First-principles data

Task: estimate the r2SCAN result for Co4GeSi3 in R3 (+1% biaxial strain in the (0001) plane).
Answer: energy relative to the unstrained cell 2.778 meV/atom and mean in-plane stress, positive in tension 4.094 GPa

In experiments on unstrained CdTe (F-43m), the highest zone-centre phonon is 141 cm⁻¹ (Raman scattering).
Q: What does PBE give for cadmium telluride (biaxially strained by -1% in the (110) plane) (remark: without LO-TO splitting)?
A: The highest zone-center phonon is 140 cm-1.

Task: estimate the MS2 result for TiGe3O8 in Immm, No. 71.
Answer: volume 9.8 Å³/atom

Q: What does rev-vdW-DF2 give for NbW3Se5Te3 in Cm, No. 8 (biaxially strained by +1% in the (100) plane)?
A: The theoretical band gap is 0.00 eV.